crystal; space group; system; theory; result; expt.
MoCo2; No. 227; under uniaxial strain of +1.5% in the [001] direction, other dimensions fixed; DFT (PBEsol); "density of states within about 0.2 eV of the Fermi level 1.631 states/eV per atom; spin polarisation near the Fermi level -25.48 %; largest spin moment on one atom 0.678 μB; energy relative to the unstrained cell 3.335 meV/atom; uniaxial stress, positive in tension 6.157 GPa"; -
ordered Ba0.5Sr0.5TiO3; No. 44; +1.5% (001) biaxial strain; PBE0; calculated smallest direct gap 4.194 eV; Ba0.5Sr0.5TiO3 (alloy, Pm-3m): smallest direct gap 3.96 eV (film, optical transmittance)
α-aluminum; -; -; EAM (force field); bulk modulus 75 GPa; bulk modulus 70 GPa
hafnium orthosilicate; No. 46; -; DFT (PBE); longest distance from Hf to its first shell of neighbours 1.953 Å; -
Ag2CrF6; No. 164; -; PBE+U; largest spin moment on one atom 2.860 μB; -
La2Au4AgAl; R-3m; on the lattice of La2Au4AgPb; DFT (PBE); "mean distance to the nearest neighbour 3.045 Å; mean distance from the Al site to its 14 nearest neighbours 3.325 Å"; -
Al5BN6; P3m1; at 10 GPa; r²SCAN+rVV10; calculated smallest direct gap 5.074 eV; -
cubic perovskite SZO; -; pressure: 7.5 GPa; PBE0@PBE; calculated band gap 6.0 eV; -
14H-silicon carbide; -; +1.6% [11-20] uniaxial strain; DFT (PBEsol); "energy relative to the unstrained cell 3.676 meV/atom; uniaxial stress, positive in tension 7.103 GPa"; -
InSbS3; No. 160; -; DFT-LDA; volume 22 Å³ per atom; -
zirconium dioxide; No. 137; -2% (110) biaxial strain; GW (G₀W₀@PBE); calculated smallest direct gap 5.453 eV; ZrO2 (tetragonal, P42/nmc): smallest direct gap 5.87 eV (film, nanostructure, 5 nm layers in Al2O3 nanolaminate, Al2O3 absorption subtracted, optical transmission and reflection)
Ti3Ta2Cu5; No. 156; -; DFT (PBEsol); volume 14 Å³ per atom; -